GFN1-xTB (tight binding) gives trigonal Al₂Ga₂As₃Sb (P3m1, No. 156) a lowest optical phonon at the zone centre (negative if imaginary) of 24.15 cm⁻¹. HSE06+D3 predicts that triclinic C₁₆H₄Br₄N₄ (P-1, No. 2) (+1.2% biaxial strain parallel to (100)) has a lattice constant a of 5.981 Å, a lattice constant b of 6.156 Å, a lattice constant c of 11.49 Å, a density of 2.354 g/cm³, a mean distance to the nearest neighbour of 1.339 Å and a shortest distance from Br to its first shell of neighbours of 1.873 Å. MS0 predicts that chalcopyrite copper gallium telluride has a theoretical band gap of 0.50 eV. Experimentally, it has a band gap of 1.24 eV (300 K, p-type). r2SCAN meta-GGA predicts that Hf4RuAg3 (P4/mmm) has a volume of 18.8 Å³/atom. DSH gives monoclinic C₂H₈FN₄O₄P (Cc, No. 9) (P = 1.5 GPa) a theoretical smallest direct gap of 9.221 eV. LAK predicts that hexagonal strontium digallide (SrGa₂) (P6/mmm, No. 191) (uniaxially strained by +4.5% along [1-100]) has a density of states within about 0.2 eV of the Fermi level of 0.449 states/eV per atom, a mean Fermi velocity of 5.402 10⁵ m/s and a uniaxial stress, positive in tension of 4.410 GPa. r2SCAN meta-GGA gives hexagonal close-packed magnesium (+3% biaxial strain parallel to (0001)) (remark: doubtful: the k-mesh, or the interpolation on it, may be too coarse) a lowest optical phonon at the zone centre (negative if imaginary) of 136.0 cm⁻¹. r2SCAN meta-GGA predicts that tetragonal ordered Cd₀.₂₅Zn₀.₇₅O (P-4m2, No. 115) (-1.5% biaxial strain parallel to (001)) has a volume of 12.8 Å³/atom. r2SCAN meta-GGA gives tetragonal NiFe₂W (P4/mmm, No. 123) (+1.6% biaxial (001) strain at constant perpendicular cell length) a net moment of 0.52 μB/atom. HSE06 hybrid DFT predicts that tetragonal Sc₄CSb₂ (I4/mmm, No. 139) has an elastic constant C33 of 192.2 GPa, an elastic constant C44 of 25.76 GPa, a Poisson's ratio (Hill average) of 0.271, a longitudinal speed of sound in a polycrystal of 5.441 km/s, a transverse speed of sound in a polycrystal of 3.052 km/s and an elastic Debye temperature of 367.8 K. GGA-PBEsol predicts that orthorhombic Co₃GeSi (Cmcm, No. 63) (ferromagnetic) has a net moment of 0.24 μB/atom. WC predicts that Cs2KVBr6 (Fm-3m) (no spin) has a volume of 34.7 Å³/atom. HSE06 hybrid DFT gives CoBiS3 (C2/m) a theoretical band gap of 1.11 eV. TASK predicts that n = 2 Ruddlesden–Popper Ti₂Sr₃O₇ (+1.5% biaxial strain parallel to (100)) has a theoretical band gap of 2.79 eV. Experiment gives unstrained Ti2Sr3O7 (layered perovskite, I4/mmm) a band gap of 3.2 eV. r2SCAN meta-GGA predicts that tetragonal Ta₂Bi₂PbO₉ (I4/mmm, No. 139) has a density of 9.875 g/cm³, a mean distance to the nearest neighbour of 2.111 Å, a lattice constant a of 3.918 Å, a lattice constant c of 24.78 Å and a mean distance from the Pb site to its 12 nearest neighbours of 2.779 Å. When Ta2Bi2PbO9 (I4/mmm) is measured, c = 25.4 Å (tetragonal). PBEsol+U+SOC predicts that rhombohedral NbBiFe₂O₆ (R3, No. 146) has a largest spin moment on one atom of 3.747 μB and a largest orbital moment on one atom, in size of 0.005 μB. DFT-LDA predicts that rhombohedral HgPb₃STe₃ (R3m, No. 160) has an energy of formation of -0.41 eV/atom. r2SCAN meta-GGA predicts that Li4SrAs2 (R-3m) has a volume of 19.1 Å³/atom. M06-SX predicts that cubic SnNiAg (F-43m, No. 216) has a theoretical band gap of 0.00 eV. rVV10 predicts that trigonal Zr₃TiSSe₇ (P3m1, No. 156) (+2.4% biaxial strain parallel to (0001)) has a volume of 25.6 Å³/atom. HSE06+D3 predicts that triclinic C₁₄H₁₄Cl₂HgN₂O (P-1, No. 2) has a volume of 11.2 Å³/atom. Experiment gives C14H14Cl2HgN2O (P-1) a volume of 11.55 Å³/atom (293 K, diffraction). GGA-PBEsol predicts that rhombohedral lithium aluminate (LiAlO₂) (R3m, No. 160) has an onset of strong absorption (10 per μm) of 4.817 eV, a reflectance at 589 nm of 9.583 %, a refractive index at 589 nm of 1.895, an extinction coefficient at 589 nm of 0.044, a refractive index at 193 nm of 2.188 and an extinction coefficient at 193 nm of 0.398. Experimentally, LiAlO2 (orthorhombic, Pna21) has a refractive index of 1.615 (at 589 nm, greatest principal value). MACE-MPA-0 (machine-learned potential) predicts that tetragonal Rh₃Pt₁₂Co (P4/mmm, No. 123) has an elastic constant C44 of 98.56 GPa, a Poisson's ratio (Hill average) of 0.357, a longitudinal speed of sound in a polycrystal of 4.372 km/s, a transverse speed of sound in a polycrystal of 2.060 km/s and an elastic Debye temperature of 278.8 K. HSE06 hybrid DFT predicts that Rb2K2AgAuP2 (Pm) has a theoretical band gap of 1.71 eV. r²SCAN+D3(BJ) gives hexagonal Cd₃Ru₂Y (P6/mmm, No. 191) a volume of 19.6 Å³/atom. PBEsol+DMFT gives rhombohedral CoIrV₂ (R-3m, No. 166) (remark: not the ground state) a theoretical band gap of 0.00 eV. r2SCAN meta-GGA predicts that orthorhombic Cu₂NaKS₂ (Pmma, No. 51) (Cm ordering, 57% unlike pairs) has a hole mass (harmonic mean over directions) of 0.301 m_e and an energy relative to the Imm2 order of 0.623 meV/atom. r2SCAN meta-GGA predicts that orthorhombic NiPtRhOs (Pmmm, No. 47) (+1.2% biaxial strain parallel to (010)) has a volume of 13.7 Å³/atom. GGA-PBEsol predicts that trigonal ScYCs₂Te₄ (P-3m1, No. 164) has a lowest optical phonon at the zone centre (negative if imaginary) of 30.63 cm⁻¹, a mean electronic relative permittivity of 7.685 and a long-wavelength refractive index (mean over directions) of 2.772. MVS predicts that trigonal ordered PbSe₀.₈Te₀.₂ (P3m1, No. 156) has a theoretical band gap of 1.30 eV. MS-PBEl gives cubic LiRh₇ (Fm-3m, No. 225) a theoretical band gap of 0.00 eV. rSCAN predicts that tetragonal FeLuNS (P4/mmm, No. 123) (remark: not the ground state; doubtful: the run may have ended in a false, metastable or unconverged electronic or spin state) has a density of states within about 0.2 eV of the Fermi level of 0.689 states/eV per atom, a mean Fermi velocity of 2.399 10⁵ m/s and a spin polarisation near the Fermi level of -84.62 %.